{"compound": "CuSnBi", "space_group": "F-43m, No. 216", "method": "LDA", "volume [Å³/atom]": 23}
{"compound": "Ga₄As₃Sb", "space_group": "P-4m2, No. 115", "method": "PET-OMAD-S (machine-learned potential)", "volume [Å³/atom]": 24}
{"compound": "Rb₂Li₂ThO₄", "space_group": "C2/m, No. 12", "method": "r2SCAN+D3(BJ)", "volume [Å³/atom]": 16}
{"compound": "rock-salt strontium oxide", "space_group": "Fm-3m, No. 225", "system": "ε_[001] = +0.75%, uniaxial", "method": "mBEEF", "volume [Å³/atom]": 18, "lab value": "unstrained SrO (Fm-3m): volume = 17.01 Å³/atom (diffraction)"}
{"compound": "HfWSi₂C₄", "space_group": "P3m1, No. 156", "method": "PBEsol", "volume [Å³/atom]": 12}
{"compound": "BaSrTe₂", "space_group": "R-3m, No. 166", "system": "ε_[11-20] = -1.5%, uniaxial", "method": "PBEsol+D3", "volume [Å³/atom]": 38}
{"compound": "Nb2PtPd", "space_group": "P4/mmm", "method": "HSEsol+SOC", "volume [Å³/atom]": 16}
{"compound": "Sn₄Zn₂SeTe₅", "space_group": "P3m1, No. 156", "method": "PET-OMat-S (machine-learned potential)", "volume [Å³/atom]": 31}
{"compound": "Co₂NiAl₃", "space_group": "C2/m, No. 12", "system": "-3% equibiaxial strain in (001)", "method": "r2SCAN", "volume [Å³/atom]": 11}
{"compound": "WO3", "space_group": "P-421m", "system": "-2.25% biaxial strain in the (100) plane", "method": "TM", "volume [Å³/atom]": 14, "lab value": "unstrained WO3 (P21/c): volume = 13.24 Å³/atom (diffraction)"}
{"compound": "Ti₂WNbRu₄", "space_group": "P4/mmm, No. 123", "method": "rev-vdW-DF2", "volume [Å³/atom]": 15}
{"compound": "SrCaBi4O8", "space_group": "Cm", "system": "+1.2% biaxial strain in the (100) plane", "method": "r2SCAN+D4", "volume [Å³/atom]": 18}
{"compound": "Mg4ZnSe5", "space_group": "R3m", "system": "-1.5% uniaxial strain along [1-100]", "method": "PBEsol", "volume [Å³/atom]": 25}
{"compound": "TiVO₃", "space_group": "R3c, No. 161", "method": "PET-OMat-S (machine-learned potential)", "remark": "not the ground state", "volume [Å³/atom]": 11}
{"compound": "CaPd₂PGe", "space_group": "I4mm, No. 107", "method": "MACE-MPA-0 (machine-learned potential)", "volume [Å³/atom]": 18}
{"compound": "In₃Te₄", "space_group": "R-3m, No. 166", "system": "ε_[1-100] = -1.5%, uniaxial", "method": "BEEF-vdW", "volume [Å³/atom]": 33}